{"compound": "PdCoGe", "space_group": "#129", "method": "PET-OMat-S (machine-learned potential)", "remark": "without LO-TO splitting", "maximum zone-center phonon frequency (no LO-TO splitting) [cm-1]": 287}
{"compound": "alpha-rhombohedral B", "system": "+1.5% strain along the [1-100] axis, no transverse cell relaxation", "method": "PBEsol", "remark": "without LO-TO splitting", "maximum zone-center phonon frequency (no LO-TO splitting) [cm-1]": 1174}
{"compound": "In3AsSb2", "space_group": "Imm2", "system": "+2.25% biaxial strain in the (001) plane", "method": "PBE", "remark": "without LO-TO splitting", "maximum zone-center phonon frequency (no LO-TO splitting) [cm-1]": 196}
{"compound": "TaZr", "space_group": "#65", "method": "PBEsol", "remark": "without LO-TO splitting", "maximum zone-center phonon frequency (no LO-TO splitting) [cm-1]": 125}
{"compound": "B2 AlNi", "method": "PBEsol", "remark": "without LO-TO splitting", "maximum zone-center phonon frequency (no LO-TO splitting) [cm-1]": 303}
{"compound": "WC-type MoC", "system": "under uniaxial strain of -1% in the [0001] direction", "method": "LDA", "remark": "without LO-TO splitting", "maximum zone-center phonon frequency (no LO-TO splitting) [cm-1]": 634}
{"compound": "Ti3SrBa2O9", "space_group": "#99", "method": "rigid-ion Morse (force field)", "remark": "doubtful; without LO-TO splitting", "maximum zone-center phonon frequency (no LO-TO splitting) [cm-1]": 698}
{"compound": "antifluorite Na2S", "system": "under biaxial strain of +1.6% in the (001) plane", "method": "PET-OMat-S (machine-learned potential)", "remark": "without LO-TO splitting", "maximum zone-center phonon frequency (no LO-TO splitting) [cm-1]": 185}
{"compound": "SnSi3", "space_group": "P-4m2", "system": "on the lattice of GeSi3", "method": "GFN1-xTB (tight binding)", "remark": "without LO-TO splitting", "maximum zone-center phonon frequency (no LO-TO splitting) [cm-1]": 520}
{"compound": "GaW4Se8", "space_group": "#216", "method": "PET-MAD-S 1.6 (machine-learned potential)", "remark": "without LO-TO splitting", "maximum zone-center phonon frequency (no LO-TO splitting) [cm-1]": 305}
{"compound": "AlGaCo8Y2", "space_group": "#65", "method": "PET-OMat-S (machine-learned potential)", "remark": "without LO-TO splitting", "maximum zone-center phonon frequency (no LO-TO splitting) [cm-1]": 374}
{"compound": "Cu2O", "space_group": "Pn-3m", "system": "+1.2% biaxial strain in the (111) plane", "method": "revPBE+D3", "remark": "without LO-TO splitting", "maximum zone-center phonon frequency (no LO-TO splitting) [cm-1]": 627, "observed": "unstrained Cu2O (Pn-3m): highest zone-centre phonon 79 meV (Γ4- (Γ15-) mode)"}
{"compound": "Ti3Lu4O12", "space_group": "#148", "method": "SevenNet-l3i5 (machine-learned potential)", "remark": "without LO-TO splitting", "maximum zone-center phonon frequency (no LO-TO splitting) [cm-1]": 743}
{"compound": "rock salt TiC", "system": "at p = 3 GPa", "method": "PET-OMat-S (machine-learned potential)", "remark": "without LO-TO splitting", "maximum zone-center phonon frequency (no LO-TO splitting) [cm-1]": 480}
{"compound": "Ag3AsO3", "space_group": "#161", "method": "SevenNet-0 (machine-learned potential)", "remark": "without LO-TO splitting", "maximum zone-center phonon frequency (no LO-TO splitting) [cm-1]": 624}
{"compound": "Pd3As2Se2", "space_group": "C2/m", "method": "MACE-MPA-0 (machine-learned potential)", "remark": "without LO-TO splitting", "maximum zone-center phonon frequency (no LO-TO splitting) [cm-1]": 213}
{"compound": "MoWS2Se2", "system": "two-dimensional crystal, uniaxial Δa/a0 = +0.8%, with a the shortest lattice vector", "method": "PBE", "remark": "without LO-TO splitting", "maximum zone-center phonon frequency (no LO-TO splitting) [cm-1]": 398}
{"compound": "B2NP", "space_group": "#160", "system": "under biaxial strain of -0.8% in the (11-20) plane", "method": "GFN1-xTB (tight binding)", "remark": "without LO-TO splitting", "maximum zone-center phonon frequency (no LO-TO splitting) [cm-1]": 975}
{"compound": "Pb2GeSn", "space_group": "R3m", "method": "PET-MAD-S 1.6 (machine-learned potential)", "remark": "without LO-TO splitting", "maximum zone-center phonon frequency (no LO-TO splitting) [cm-1]": 182}
{"compound": "MoPbS4", "space_group": "#65", "method": "MACE-MPA-0 (machine-learned potential)", "remark": "without LO-TO splitting", "maximum zone-center phonon frequency (no LO-TO splitting) [cm-1]": 329}
{"compound": "Pb2ZnCuO6", "space_group": "#146", "method": "MACE-MPA-0 (machine-learned potential)", "remark": "without LO-TO splitting", "maximum zone-center phonon frequency (no LO-TO splitting) [cm-1]": 496}
{"compound": "GeTe", "system": "sheet, +1% biaxial strain in its plane", "method": "WC", "remark": "without LO-TO splitting", "maximum zone-center phonon frequency (no LO-TO splitting) [cm-1]": 199}
{"compound": "WSSe", "system": "two-dimensional crystal, strained +1.6% along both in-plane axes", "method": "GFN1-xTB (tight binding)", "remark": "without LO-TO splitting", "maximum zone-center phonon frequency (no LO-TO splitting) [cm-1]": 414}
{"compound": "Zn3Au", "space_group": "#166", "method": "PBE", "remark": "without LO-TO splitting", "maximum zone-center phonon frequency (no LO-TO splitting) [cm-1]": 205}
{"compound": "gamma-Si3N4", "method": "PBEsol", "remark": "without LO-TO splitting", "maximum zone-center phonon frequency (no LO-TO splitting) [cm-1]": 954, "observed": "Si3N4 (P63/m): highest zone-centre phonon 1047 cm⁻¹ (Raman)"}
{"compound": "NbOS", "space_group": "#65", "method": "SevenNet-0 (machine-learned potential)", "remark": "without LO-TO splitting", "maximum zone-center phonon frequency (no LO-TO splitting) [cm-1]": 496}
{"compound": "AlZnC", "space_group": "#216", "method": "MACE-MPA-0 (machine-learned potential)", "remark": "without LO-TO splitting", "maximum zone-center phonon frequency (no LO-TO splitting) [cm-1]": 224}
{"compound": "Mo3S4Se2", "system": "sheet, +1% biaxial strain in its plane", "method": "SevenNet-0 (machine-learned potential)", "remark": "without LO-TO splitting", "maximum zone-center phonon frequency (no LO-TO splitting) [cm-1]": 422}
{"compound": "ordered Sn0.1Si0.4Ge0.5", "space_group": "#119", "system": "under biaxial strain of -2.4% in the (001) plane", "method": "PBE", "remark": "without LO-TO splitting", "maximum zone-center phonon frequency (no LO-TO splitting) [cm-1]": 399}
{"compound": "SnMg2GeO6", "space_group": "#146", "method": "SevenNet-l3i5+D3(BJ) (machine-learned potential)", "remark": "without LO-TO splitting", "maximum zone-center phonon frequency (no LO-TO splitting) [cm-1]": 698}
{"compound": "ordered W0.5Mo0.5O3", "space_group": "#129", "system": "under biaxial strain of +1% in the (110) plane, other dimensions fixed", "method": "PET-MAD-S 1.6 (machine-learned potential)", "remark": "without LO-TO splitting", "maximum zone-center phonon frequency (no LO-TO splitting) [cm-1]": 1006}
{"compound": "Ga7InSe4S4", "space_group": "#8", "method": "PET-OMAD-S+D3(BJ) (machine-learned potential)", "remark": "without LO-TO splitting", "maximum zone-center phonon frequency (no LO-TO splitting) [cm-1]": 341}